In experiments on RuSe2 (Pa-3), the volume is 17.41 Å³/atom (diffraction). According to rVV10, RuSe2 (Pa-3) has a volume per atom of 18.8 A^3/atom.
At the MACE-MPA-0 (a learned potential that was trained on PBE), at its own relaxed structure and not DFT's level, Heusler AlHfNi₂ shows a volume per atom of 14.1 A^3/atom.